Calculated properties

DFT (r2SCAN) predicts that SnSi6C (P-42m, tetragonal) (-1.2% biaxial strain in the (001) plane) has a lattice constant a of 5.277 Å, a lattice constant c of 5.287 Å, a density of 3.375 g/cm³, a mean distance to the nearest neighbour of 2.156 Å, a shortest distance from Sn to its first shell of neighbours of 2.478 Å and a longest distance from Sn to its first shell of neighbours of 2.478 Å.
hybrid DFT (HSE06) gives NbMoN (P4/nmm) (-1% biaxial strain in the (001) plane) (remark: without LO-TO splitting) a top optical phonon of 599 cm⁻¹.
PET-OMat-S (machine-learned potential) gives HfNiSi2 (P4/nmm) a volume of 15 Å³ per atom.
hybrid DFT (HSE06) gives K3H2F (I4/mmm, tetragonal) a bulk modulus of 19 GPa.
PET-MAD-S 1.6 (machine-learned potential) predicts that In2PbBr6 (R3, rhombohedral) has an elastic constant C44 of 6.28 GPa, a Poisson's ratio (Hill average) of 0.360, a longitudinal speed of sound in a polycrystal of 1.781 km/s, a transverse speed of sound in a polycrystal of 0.834 km/s and an elastic Debye temperature of 86.22 K.
hybrid DFT (HSE06) gives SrCa2LaRh (P4/mmm, tetragonal) a density of states within about 0.2 eV of the Fermi level of 0.705 states/eV per atom.
DFT (r2SCAN) gives δ-hafnium nitride (+1.8% shear strain between [110] and [001]) (remark: doubtful: the differences between the cells may be largely numerical noise or rounding) a Drude plasma energy (mean over directions) of 9.270 eV and a resistivity times mean free path, ρλ (mean over directions) of 6.700 10⁻¹⁶ Ω m². Experimentally, HfN (Fm-3m) has a plasma energy of 8.09 eV (film, 295 K, Drude-Lorentz fit to published optical spectra).
PET-OMAD-S (machine-learned potential) predicts that BAl2P2As (I-4m2, tetragonal) has a lowest optical phonon at the zone centre (negative if imaginary) of 94.46 cm⁻¹.
SevenNet-l3i5 (machine-learned potential) predicts that Rb2KTeH (P4/mmm, tetragonal) has a volume of 36 Å³ per atom.
DFT (r2SCAN) predicts that In3AlN2SbP (Cm) has an energy of formation of -0.1 eV per atom.
HISS+SOC gives Cu2ZnGeS3Te (Cm, monoclinic) (+4.5% shear strain between [001] and [010]) a calculated band gap of 1.7 eV.
DFT-PBEsol gives Ba2TiSnO6 (Fm-3m, cubic) (remark: without LO-TO splitting) a top optical phonon of 751 cm⁻¹.
PET-OMat-S (machine-learned potential) predicts that Co3IrGeSi3 (R3, rhombohedral) (remark: without LO-TO splitting) has a top optical phonon of 393 cm⁻¹.
DFT (r2SCAN) predicts that CuScS2 (I-42d, tetragonal) (+2.25% shear strain between [001] and [110]) (remark: without LO-TO splitting) has a top optical phonon of 364 cm⁻¹.
DFT-PBEsol predicts that cupric oxide (CuO) (P3m1, trigonal) has a volume of 11 Å³ per atom. In experiments on CuO (C2/c), the volume is 10.11 Å³/atom (diffraction).
DFT-PBEsol gives MgCu2GeTe4 (I-42m, tetragonal) (at 4 GPa) a volume of 26 Å³ per atom.
DFT-PBEsol gives zinc-blende mercury telluride (+1.5% biaxial strain in the (110) plane) an energy relative to the unstrained cell of 3.106 meV/atom and a mean in-plane stress, positive in tension of 0.984 GPa.
PET-MAD-S 1.6 (machine-learned potential) predicts that Li2CaCl2Br2 (Cmmm, orthorhombic) has a bulk modulus of 22 GPa.
DFT (r2SCAN) gives ScInY2N4 (Cm, monoclinic) a calculated smallest direct gap of 1.718 eV.
DFT-PBEsol predicts that Cu6TaVTe8 (P-4m2, tetragonal) has a hole mass (harmonic mean over directions) of 0.378 m_e, a shear modulus (Hill average) of 22.41 GPa, a Young's modulus (Hill average) of 55.68 GPa, an elastic constant C11 of 66.26 GPa and an elastic constant C12 of 21.12 GPa.
PET-OMAD-S (machine-learned potential) gives O3-NaScO2 (R-3m, rhombohedral) a shear modulus (Hill average) of 72.60 GPa, a Young's modulus (Hill average) of 176.9 GPa, an elastic constant C11 of 268.2 GPa, an elastic constant C12 of 67.15 GPa, an elastic constant C13 of 33.89 GPa and an elastic constant C33 of 168.5 GPa.
DFT (LDA) predicts that In3Al3P5Sb (P3m1, trigonal) has a density of states within about 0.4 eV of the Fermi level of 0.092 states/eV per atom.
optB88-vdW predicts that HfSeH2 (R-3m, rhombohedral) has a bulk modulus of 58 GPa.
HISS+SOC gives Sn5S2Se3 (R-3m, rhombohedral) (on the lattice of Pb5S2Se3) (remark: doubtful: so small a gap may close between the k-points) a calculated band gap of 0.1 eV.
DFT-PBEsol gives TaMoN (P4/nmm, tetragonal) an energy of formation of -0.9 eV per atom.
MACE-MPA-0 (machine-learned potential) predicts that Hf2Rh (I4/mcm, tetragonal) has an energy of formation of -0.6 eV per atom. Measurements on Hf2Rh (Fd-3m) find a formation enthalpy of -201 kJ/mol (give or take 0.016).
TM predicts that TiMoCu (P4/nmm, tetragonal) has an energy of formation of -0.1 eV per atom.
optB86b-vdW gives Sr2MnO2Cl2 (I4/mmm) a density of states within about 0.2 eV of the Fermi level of 0.309 states/eV per atom, a spin polarisation near the Fermi level of -75.59 % and a largest spin moment on one atom of 4.070 μB.
DFT-PBEsol gives KRhS2 (R-3m, rhombohedral) a bulk modulus of 72 GPa.
DFT (r2SCAN) gives HgCdC4N4S4 (I-4, tetragonal) (+3% uniaxial strain along [100], other dimensions held) a calculated band gap of 2.8 eV. When unstrained HgCdC4N4S4 (I-4) is measured, the band gap is 3.27 eV.
PET-OMAD-S (machine-learned potential) gives ZrGaGe2 (I4/mmm, tetragonal) an elastic constant C44 of 26.78 GPa, a Poisson's ratio (Hill average) of 0.326, a longitudinal speed of sound in a polycrystal of 4.637 km/s, a transverse speed of sound in a polycrystal of 2.357 km/s and an elastic Debye temperature of 305.0 K.
hybrid DFT (HSE06) predicts that BaMoAsO6 (P312) (remark: without LO-TO splitting) has a top optical phonon of 760 cm⁻¹.